DFT results

rhombohedral Sc2GeS (R-3m); r2SCAN; density of electronic states g(E) within roughly 0.2 eV on either side of the Fermi level 0.225 states/eV per atom; mean Fermi velocity ⟨vF⟩ 5.159 10⁵ m/s; intraband plasma frequency ωp (isotropic average) 2.855 eV; in-plane Drude plasma frequency 3.011 eV; Drude plasma energy ħω_p along the c axis 2.513 eV; bulk resistivity × MFP, directional mean 34.39 10⁻¹⁶ Ω m²
cubic AuAl (Pm-3m); PET-OMAD-S (machine-learned potential) (remark: without LO-TO splitting); maximum zone-center phonon frequency (no LO-TO splitting) 164 cm⁻¹
rhombohedral SbInF6 (R-3); r2SCAN (remark: doubtful); D_calc 4.424 g/cc; lattice parameter a 5.490 Å; unit cell dimension c 15.12 Å
CaAl2As2 (R-3m); HSE06; ΔEf -0.81 eV atom⁻¹
WIr (Cmmm), on the lattice of VIr; HISS+SOC; density of electronic states g(E) within roughly 0.2 eV on either side of the Fermi level 0.474 states/eV per atom; mean Fermi velocity ⟨vF⟩ 4.831 10⁵ m/s
tetragonal CuIn2AsTe2 (I-4m2); BEEF-vdW; B0 41 GPa
ScIn2SbTe6 (Pm); r2SCAN (remark: doubtful); mh* (harmonic average over directions) 0.270 m_0
10H-ZnS (P63mc), -0.75% biaxial strain in the (11-20) plane; PBEsol (remark: without LO-TO splitting); maximum zone-center phonon frequency (no LO-TO splitting) 343 cm⁻¹ [measured: unstrained ZnS (F-43m): highest zone-centre phonon 276.9 cm⁻¹ (inelastic neutron scattering at room temperature)]
trigonal KLiMgTe2 (P3m1); vdW-DF3-opt2; Debye temperature (elastic) 215.2 K
trigonal Bi4Sb2S3 (P-3m1), (0001) in-plane biaxial strain of +1.5%; r2SCAN+D3(BJ); strain energy Es 3.813 meV/atom; average in-plane normal stress (+ tensile, − compressive) 1.421 GPa
orthorhombic Ca2MgO3 (Immm), under 1.5 GPa; r2SCAN+D4; calculated lowest direct bandgap 5.146 eV
trigonal Pt3Au2Cu (P-3m1); OFR2; density of electronic states g(E) within roughly 0.2 eV on either side of the Fermi level 0.547 states/eV per atom